Simulation summary

| crystal | symmetry | case | theory | remark | result | experiment |
|---|---|---|---|---|---|---|
| LiBeP (lithium beryllium phosphide) | P4/nmm | ε$_{biax}$ = +0.5% in the (001) plane | DFT (PBE) | - | atomic volume 13.1 Å³/atom | unstrained LiBeP (P4/nmm): volume = 13.15 Å³/atom (diffraction) |
| VSe | P63/mmc | - | PET-OMat-S (machine-learned potential) | - | formation energy from the elements -0.55 eV/atom | - |
| Al$_{2}$Te$_{3}$ (aluminum telluride) | R3 | - | DFT (PBEsol) | doubtful | mean electronic dielectric constant ε$_{∞}$ 8.909; polarization-averaged long-wavelength refractive index 2.985 | - |
| Mg$_{2}$ScGa$_{3}$O$_{8}$ (magnesium scandium gallium oxide) | Cm | under biaxial strain of +1.5% in the (001) plane, other dimensions fixed | DFT (PBE) | - | average nearest-neighbor distance 1.989 angstrom; minimum first-shell coordination distance d$_{min}$ of Ga 1.899 angstrom; longest Ga bond length in the first coordination shell 2.154 angstrom | - |
| RbSrBr2I | P4/mmm | - | PBE+D3(BJ) | - | bulk modulus B$_{0}$ 17 GPa | - |
| NiPt6Si | P4/mmm | - | DFT (PBEsol) | - | volumetric mass density 18.43 g/cm3; average nearest-neighbor distance 2.707 angstrom; unit-cell parameter a 3.851 angstrom; unit cell dimension c 7.635 angstrom; mean distance between the nickel site and the 12 closest atoms 2.721 angstrom | - |
| zinc-blende GaN | - | uniaxial strain ε = +2.25% along [111] | HSE06@PBE | - | calculated smallest direct gap 2.559 eV | unstrained GaN (zincblende, F-43m): band gap = 3.3 eV (0 K, direct) |
| Ge$_{2}$CO$_{2}$ | I-4m2 | - | MACE-MPA-0+D3(BJ) (machine-learned potential) | - | C44 50.91 GPa; polycrystalline Poisson's ratio ν (Hill average) 0.254 | - |